Calculated properties

Task: estimate the r2SCAN+D4 result for SbAsTe3 (space group Pnma, orthorhombic).
Answer: shear modulus μ 9 GPa and Young's modulus E 25 GPa

Task: estimate the DFT-r2SCAN result for YNiAl3 (space group Pnma, orthorhombic).
Answer: crystal density 4.38 g/cm^3, energy relative to competing phases -2 meV per atom, crystal binding energy relative to isolated atoms 4.54 eV atom⁻¹ and electronic DOS g(E_F) 0.37 per eV per atom

Task: estimate the DFT-r2SCAN result for Ba2UO5 (space group C2/c, monoclinic).
Answer: atomic volume 18 Å^3/atom

In experiments on KCdCl3 (Pnma), the formation enthalpy is -844.7 kJ/mol (298 K, quoted from Glushko's handbook).
Q: What does DFT-r2SCAN give for KCdCl3 (space group Pnma, orthorhombic)?
A: The formation enthalpy is -1.8 eV atom⁻¹.

Q: What does derived from HSE06, and from the study of self-trapping (r2SCAN+rVV10, with the carrier's self-interaction removed) give for NbOBr3 (space group P-421m, tetragonal)?
A: The computed band-gap energy reduced by the depth of the small hole polaron level is 1.45 eV.

Q: What does DFT-r2SCAN give for Sc5SbTe5 (space group C2/m, monoclinic)?
A: The crystal density is 5.42 g/cm^3, the energy relative to competing phases is 28 meV per atom, the crystal binding energy relative to isolated atoms is 4.45 eV atom⁻¹ and the electronic DOS g(E_F) is 0.42 per eV per atom.

Q: What does DFT-PBEsol give for CaLaCo4As4 (space group P4/mmm, tetragonal) (remark: the magnetic order is undecided)?
A: The maximum on-site magnetic moment is 0.63 μ_B, the saturation magnetisation μ_0M_s is 0.19 T, the absolute value of the spin polarization at E_F is 14 % and the E(lowest non-FM order) − E(FM) is 3 meV per magnetic atom.

Q: What does DFT-r2SCAN give for NdCu2Ga2 (space group I4/mmm, tetragonal) (remark: 4f moments left out)?
A: The total magnetic moment per atom is 0.0 Bohr magnetons per atom.

Task: estimate the DFT-r2SCAN result for Ba4CaZr5O15 (space group P4/mmm, tetragonal).
Answer: crystal density 5.82 g/cm^3, energy relative to competing phases 40 meV per atom and crystal binding energy relative to isolated atoms 6.81 eV atom⁻¹

Task: estimate the DFT-r2SCAN result for the (211) surface of FeB-type HfSi (space group Pnma).
Answer: workfunction 3.8 eV

Task: estimate the DFT-r2SCAN result for CaB4S7 (space group Pmn21, orthorhombic).
Answer: shear modulus μ 48 GPa and Young's modulus E 114 GPa

Task: estimate the DFT-r2SCAN result for Nd3Rh7Sb4 (space group C2/m, monoclinic).
Answer: formation enthalpy -0.8 eV atom⁻¹